DFT results

According to PBE, KNaH2O2 (#6) has a formation energy of -1.27 eV/atom.

According to PET-MAD-S 1.6 (machine-learned potential), MoWO6 (#99) (1 + 1 superlattice) has a highest zone-centre vibration of the computed cell of 988.8 cm⁻¹.

At the PBE+D3(BJ) level, a sheet of HfSe2 (two layers, turned 180°, Se over a deeper Se) (remark: doubtful) shows an electron affinity of 4.98 eV.

At the PET-OMat-S+D3(BJ) (machine-learned potential) level, MoWS3Se (#156) (1 + 1 superlattice) shows a volume of 18.1 Å³/atom.

When Cs2SnCl6 (Fm-3m) is measured, the volume is 30.78 Å³/atom (diffraction). According to r2SCAN, vacancy-ordered double perovskite Cs2SnCl6 (Fm-3m) has a volume of 31.8 Å³/atom.

According to PBE, HfZrS2TeSe (Pm) (1 + 1 superlattice) has a density of states within about 0.4 eV of the Fermi level of 0.154 states/eV per atom.

Experiment gives InGaO3 (β-Ga2O3 type, C2/m) a band gap of 3.3 eV (approximate). At the PBE level, InGaO3 (#161) shows a theoretical band gap of 1.45 eV.

At the PBE0@PBE level, a two-dimensional (2D) nanosheet of InGaSe2 (two layers, parallel, Se over In) (remark: doubtful) shows an ionization potential of 6.41 eV.

According to rev-vdW-DF2, a two-dimensional (2D) nanosheet of InGaS2 (two layers, parallel, S over a hollow) (remark: doubtful) has an ionization potential of 6.53 eV.

According to HSE06@PBE, a two-dimensional (2D) nanosheet of Tl2O (two layers, parallel, Tl over O) has an ionization potential of 5.26 eV.

At the PBE+D3 level, a two-dimensional (2D) nanosheet of InPN2 shows a density of states within about 0.2 eV of the Fermi level of 0.221 states/eV per atom.

At the HSE06@PBE level, a two-dimensional (2D) nanosheet of Bi2Te2S (two layers, parallel, Te over Te) shows an electron affinity of 4.33 eV.

According to PBE, Cu3RhN (Pm-3m) has a theoretical band gap of 0.00 eV.

According to PBE0, ZrSnSe4 (P3m1) has a theoretical band gap of 1.70 eV.

According to LAK, SnPtS2SeTe (#6) (2 + 2 superlattice) (remark: doubtful: it includes the strain energy of another functional's geometry) has a formation energy of -0.34 eV/atom.

According to PBE, SrZnNF (#129) has a volume of 14.7 Å³/atom.